First-principles data

| Crystal | Space group | Case | Functional | Volume [Å³/atom] | expt. |
|---|---|---|---|---|---|
| ordered Hf0.5Ti0.5O2 | P2/c, no. 13 | - | r2SCAN+U | 11.1 | - |
| LaYTeO6 | P212121 | no spin | DFT-r2SCAN | 14.3 | - |
| Ta7IrGa2 | P2/m | - | DFT-r2SCAN | 16.8 | - |
| Nb2Sb3S4 | P21/m, no. 11 | - | r2SCAN+D4 | 22.8 | - |
| CuPdVO6 | P42nm, no. 102 | - | DFT-r2SCAN | 9.9 | - |
| ZrTiIn2Si3Te | Cmcm, no. 63 | - | r2SCAN+rVV10 | 19.8 | - |
| NaGe3P3 | Pnma, no. 62 | - | r2SCAN+rVV10 | 21.1 | NaGe3P3 (Pmc21): volume = 22.51 Å³/atom (93 K, diffraction) |
| Ba2SrAs2S6 | Cc, no. 9 | - | optB86b-vdW | 26.6 | - |
| Ti10V2Mo4N15 | I4/mmm, no. 139 | - | DFT-r2SCAN | 9.7 | - |
| Nb4WSi3 | I4/mcm | - | DFT-r2SCAN | 15.7 | - |
| In2Zr5Te8 | C2/m | - | r2SCAN+rVV10 | 28.8 | - |
| Mg11Ti3O14 | R3, no. 146 | - | DFT-r2SCAN | 9.5 | - |
| SrO2 | C2/c | - | DFT-r2SCAN | 15.0 | SrO2 (I4/mmm): volume = 13.76 Å³/atom (diffraction) |
| ScCoGe | P4/nmm, no. 129 | - | DFT-r2SCAN | 15.9 | - |
| Ti7Tl2Ga2B8 | Pmn21 | - | DFT-r2SCAN | 12.3 | - |
| KHgSnNb3S6 | P63 | - | r2SCAN+rVV10 | 20.9 | - |
| MgB | P63/mmc | - | DFT-r2SCAN | 14.6 | - |
| SrIr2As2 | I4/mmm, no. 139 | - | DFT-r2SCAN | 20.1 | - |
| Ba11As4Se5 | Cc, no. 9 | - | DFT-r2SCAN | 36.4 | - |
| Ga2O3 | C2/m, no. 12 | - | r2SCAN+rVV10 | 10.5 | - |
| Pr4Ru3Rh12Hg9B8 | P6mm, no. 183 | - | DFT-r2SCAN | 16.7 | - |
| Cu2TiO3 | Fd-3m, no. 227 | - | DFT-HSE06 | 12.8 | - |
| NbV3O10 | P-4m2 | - | r2SCAN+rVV10 | 12.8 | - |
| Sc6Hg2B10Bi | P3m1, no. 156 | - | DFT-PBEsol | 12.9 | - |
| LuZr2As3 | P63/mmc | - | DFT-r2SCAN | 21.2 | - |
| Ag15HgMoO4(AsO4)(SO4)2Te4 | P1, no. 1 | - | DFT-r2SCAN | 17.2 | - |
| ordered Ge0.75Si0.25 | P3m1, no. 156 | - | r2SCAN+rVV10 | 21.8 | - |
| KCuO2 | Pnma, no. 62 | - | r2SCAN+U | 17.5 | KCuO2 (Cmcm): volume = 17.33 Å³/atom (diffraction) |
| Cu2GeSe3 | Cc | - | DFT-HSE06 | 21.9 | volume = 21.48 Å³/atom (293 K, diffraction) |
| Er3Ni13B2 | P6/mmm, no. 191 | - | DFT-r2SCAN | 12.3 | - |
| TlIn7P8 | P3m1 | - | r2SCAN+rVV10 | 25.7 | - |
| SrCN2 | P63/mmc, no. 194 | - | DFT-r2SCAN | 17.2 | SrCN2 (R-3m): volume = 17.12 Å³/atom (293 K, diffraction) |